rhombohedral Ni₄Co₂Fe [R3̄m] by DFT-PBE -> net spin moment 1.2 Bohr magnetons per atom
anatase TiO2 [I41/amd], -3% biaxial strain in the (100) plane by DFT-PBEsol -> harmonic mean of the directional hole effective masses 1.385 m0, energy relative to the unstrained structure 21.91 meV/atom, mean in-plane stress σ_∥ (positive = tensile) -11.07 GPa [lab value: unstrained TiO2 (anatase, I41/amd): hole mass = 0.8 m_e (298 K)]
AgAu3O2 [R-3m], +0.75% biaxial strain in the (0001) plane by revPBE -> volume per atom 19 Å^3/atom
rhombohedral FeRuBi₂O₆ [R3], -1.2% biaxial strain in the (0001) plane by MACE-MPA-0 (machine-learned potential) -> energy relative to the unstrained structure 2.252 meV/atom, mean in-plane stress σ_∥ (positive = tensile) -2.442 GPa
CoAg [P-6m2], -3.6% uniaxial strain along [11-20], other dimensions held by DFT (LDA) -> net spin moment 0.8 Bohr magnetons per atom
SrZrO3 [Cmcm] by PBE0@PBE -> calculated band-gap energy 6.2 eV
orthorhombic SnHf₃O₈ [Cmmm] by PET-OMat-S (machine-learned potential) -> volume per atom 11 Å^3/atom
tetragonal PbFe₆O₈ [I4/mmm] by PBE+U -> highest spin moment of any atom 3.730 μB
Cs2PtC2 [P-3m1] by DFT-r2SCAN -> volume per atom 29 Å^3/atom [lab value: volume = 28.71 Å³/atom (diffraction)]
rhombohedral AlIn₃Sb₂As₂ [R3m] by DFT-PBE -> density ρ 5.069 g/cm^3, ⟨d_NN⟩ 2.675 Å, a 4.453 Å, lattice parameter c 43.76 Å, Sb-site bond length averaged over the 4 nearest neighbours 2.812 Å
monoclinic SiC [Cm] by DFT-PBEsol -> DOS within ~0.2 eV of E_F 0.109 states/eV per atom
tetragonal Al₂PAs [P4̄m2] by DFT (LDA) -> E_form -0.5 eV per atom